Sr₆ZrO₈ in Fm3̄m, cubic by HSE06 -> theoretical largest gap near EF 5.272 eV, theoretical HOMO-LUMO energy gap ΔEHL 5.272 eV
HfRhGe in P6̄2m, hexagonal, (101̄0)-oriented surface, d_slab = 17.0 Å by HSE06 -> work function φ 3.92 eV
Zr2Zn3 in P4/mbm, neutral Zn-on-Zr antisite, 30-atom cell by r2SCAN -> N(E) within ~0.4 eV of EF 0.537 states/eV per atom
Ni₂AuCu in P4mm, tetragonal, (110)-oriented surface, d_slab = 7.7 Å by PBEsol -> N(E) within ~0.2 eV of EF 1.251 states/eV per atom, spin polarization P close to the Fermi level -65.95 %, largest single-site spin moment (m_max) 0.622 Bohr magnetons
Zr₄PtCu in P4/mmm, tetragonal by r2SCAN -> a 3.309 Å, lattice constant c 10.81 Å
ScIn₂Hf₄N₇ in C2/m, monoclinic, aluminum substitutional on indium, 1 of 4 replaced by LDA (remark: doubtful: it includes the strain energy of another functional's geometry) -> substitution energy E_sub -2.81 eV
V₄Al₃ in I4/mmm, tetragonal, (100)-oriented surface, d_slab = 6.2 Å by r2SCAN -> work function φ 3.52 eV
NbW₆Mo in Cmmm, orthorhombic, hafnium substitutional on niobium, 1 of 4 replaced by r2SCAN -> substitution energy E_sub 0.36 eV
RhNiCuZn in F4̄3m, cubic, (110)-oriented surface, d_slab = 4.1 Å by r2SCAN -> N(E) within ~0.2 eV of EF 0.791 states/eV per atom, spin polarization P close to the Fermi level -52.50 %, largest single-site spin moment (m_max) 0.723 Bohr magnetons
ordered Zr₀.₁₂₅Ti₀.₈₇₅Se in Cm, monoclinic by PET-MAD-S 1.6 (machine-learned potential) -> G_VRH 61.55 GPa, Young's modulus (Voigt–Reuss–Hill average) 152.3 GPa, ω_max(Γ) of the simulation cell 298.6 cm-1, Poisson's ratio (Voigt–Reuss–Hill average) 0.238, longitudinal wave velocity of the polycrystalline aggregate 5.408 km/s, transverse acoustic velocity vT in polycrystalline form 3.173 km/s
TaWMo₃N₅ in P3m1, trigonal, chromium substitutional on tungsten, 1 of 4 replaced by PBEsol (remark: doubtful) -> cell spin magnetic moment 1.173 Bohr magnetons
Cs₄Na₄Tl₄BiSb₃ in R3m, rhombohedral by PET-MAD-S 1.6 (machine-learned potential) -> c44 8.29 GPa, ω_max(Γ) of the simulation cell 198.1 cm-1, energy of mixing ΔE_mix (reference states: CsNaTlBi and CsNaTlSb, both in space group R3m) 0.021 meV per atom, Poisson's ratio (Voigt–Reuss–Hill average) 0.283, longitudinal wave velocity of the polycrystalline aggregate 2.119 km/s, transverse acoustic velocity vT in polycrystalline form 1.165 km/s
Mo₄InGeC₂ in P6̄m2, hexagonal, (112̄0)-oriented surface, d_slab = 7.8 Å by r2SCAN -> mean nearest-neighbour distance 2.222 Å, slab thickness between the outermost nuclei 6.585 Å, smallest interatomic separation 1.985 Å
YMnPdSi₂, film with its surfaces parallel to the (100) planes, approximately 8 Å thick, with Re on the outermost Mn sites by HSE06 (remark: doubtful) -> work function φ 4.43 eV
hexagonal tantalum diboride, cadmium substitutional on tantalum, 1 of 24 replaced by r2SCAN -> a 3.086 Å, lattice constant c 3.340 Å, mean distance between the dopant and its 12 nearest neighbours 2.477 Å, relative change in volume per atom 0.757 %
BaZnGa in Pnma, neutral Ga-on-Zn antisite, 24-atom cell by PBEsol -> N(E) within ~0.4 eV of EF 0.607 states/eV per atom
La₂LuScO₆ in P3m1, trigonal, (112̄0)-oriented surface, d_slab = 5.6 Å by PBEsol -> CBM depth below vacuum 1.36 eV
SrSc₂In₃ in P4/mmm, tetragonal by MACE-MPA-0 (machine-learned potential) -> bulk modulus B 48 GPa
Ir₇NiGe₄ in C2/m, monoclinic by r2SCAN -> ΔHf -0.08 eV/atom
2H delafossite silver aluminum oxide, arsenic substitutional on aluminum, 1 of 8 replaced by OFR2 -> theoretical largest gap near EF 0.273 eV, theoretical HOMO-LUMO energy gap ΔEHL 0.273 eV [lab value: undoped AgAlO2 (Pna21): band gap 2.95 eV (powder)]
Cu7BiO12 in Im-3, neutral C interstitial, 40-atom cell, from the pure elements by MACE-MPA-0 (machine-learned potential) -> ΔEf -1.35 eV
Sc₆ZnSnN₈ in P4̄2m, tetragonal, yttrium substitutional on scandium (site 2 of 3), 1 of 12 replaced by HSE06 -> theoretical largest gap near EF 2.618 eV, theoretical HOMO-LUMO energy gap ΔEHL 2.618 eV
L12 MgPt₃ by PET-OMat-S (machine-learned potential) -> ΔHf -0.59 eV/atom [lab value: formation enthalpy -178 kJ/mol (powder, 298 K, solution calorimetry in tin)]
BaCaBiBr in R-3m by PBEsol -> bulk modulus B 29 GPa
Ti₃AgCu₄ in Pmm2, orthorhombic, neutral missing titanium atom (next to 2 Ag, 7 Cu and 3 Ti), simulation box of 32 atoms by r2SCAN -> mean outward NN displacement Δr around the defect -0.056 Å, largest atomic shift in the host crystal 0.905 Å
Hf3S2SeTe3 in Cm, Bi substituting for Hf (next to 2 S, 1 Se and 3 Te), 1 in 9 by r2SCAN+D3(BJ) -> N(E) within ~0.4 eV of EF 0.190 states/eV per atom
PtAu4Ag4 in I4/mmm, (100) surface, 8.5 Å film by r2SCAN -> mean nearest-neighbour distance 2.789 Å, slab thickness between the outermost nuclei 7.058 Å, smallest interatomic separation 2.768 Å
FePd₄ in I4/m, tetragonal by PBEsol+DMFT -> largest persistent d-electron local moment in the paramagnet 3.046 Bohr magnetons, instantaneous d-shell moment (maximum over sites) 3.143 Bohr magnetons
CdInAsS in R3m, rhombohedral, (112̄0)-oriented surface, d_slab = 8.5 Å by r2SCAN+SOC -> E_vac − E_VBM 5.64 eV
ordered Cd₀.₇₅Zn₀.₂₅S in R3m, rhombohedral, (112̄0)-oriented surface, d_slab = 4.0 Å by HISS -> CBM depth below vacuum 3.36 eV
grossite CA2 by HSE06 -> theoretical largest gap near EF 5.841 eV, theoretical HOMO-LUMO energy gap ΔEHL 5.841 eV
Hf₄MnRh₃ in P4/mmm, tetragonal, (110)-oriented surface, d_slab = 11.4 Å by PBEsol -> N(E) within ~0.2 eV of EF 0.728 states/eV per atom